* cubic HgTe (mercury telluride) (I-43d): r²SCAN calculated band gap 0.0 eV [experiment: HgTe (F-43m): band gap 0 eV (a semimetal, at an unstated temperature)]
* RbTlS (P63/mmc): HSEsol calculated band gap 2.1 eV
* rhombohedral Li2Mg3GeSi (R3m): HSE calculated band gap 0.4 eV
* monoclinic K2ZrSnS4 (P2/c): HSE calculated band gap 1.7 eV
* Ti3Ge (Cmcm), no spin: r²SCAN calculated band gap 0.0 eV
* hexagonal ZnMoN2 (P63/mmc): HSE calculated band gap 1.0 eV
* LiLaZnAs2 (P3m1): HSE calculated band gap 1.0 eV
* tetragonal yttrium oxychloride (P4/nmm): rev-vdW-DF2 calculated band gap 5.0 eV
* monoclinic AgBiI4 (silver bismuth tetraiodide) (P2/m): HSE06+D3 calculated band gap 2.1 eV [experiment: AgBiI4 (rudorffite, hexagonal setting, R-3m): band gap 1.72 eV (powder, UV-vis diffuse reflectance)]
* tetragonal ordered Cs0.5Li1.5Te (P4/nmm): HSE calculated band gap 3.1 eV
* orthorhombic LiAgMgS2 (Pbcn): GGA-PBE calculated band gap 2.3 eV
* orthorhombic Lu(OH)F2 (Pnma): HSE calculated band gap 7.5 eV
* cubic SbCl3 (antimony trichloride) (I-43m): HSE calculated band gap 4.2 eV
* tetragonal Mn5Ir2PtN (P4/mmm): r²SCAN calculated band gap 0.0 eV
* monoclinic Na2Al3Ti2O9 (Cm): HSE calculated band gap 2.0 eV
* SrCa3S4 (R-3m): HSEsol calculated band gap 3.2 eV
* Ba2CdSb2 (Cmc21): HSE calculated band gap 1.0 eV
* orthorhombic Co3CrO4(OH)4 (P212121): HSE calculated band gap 3.2 eV
* tetragonal BeP2O6 (beryllium metaphosphate) (I-42d): HSE calculated band gap 8.3 eV
* HfWB4 (Immm): r²SCAN calculated band gap 0.0 eV
* LuScF6 (Fm-3m): r2SCAN0 calculated band gap 10.8 eV
* RbAlSiO4 (P63): HSE calculated band gap 6.4 eV
* cubic ordered RbSr0.5Ca0.5F3 (Fm-3m): GGA-PBE calculated band gap 6.0 eV
* monoclinic Sc3Ta2N6 (C2/m): r²SCAN calculated band gap 0.0 eV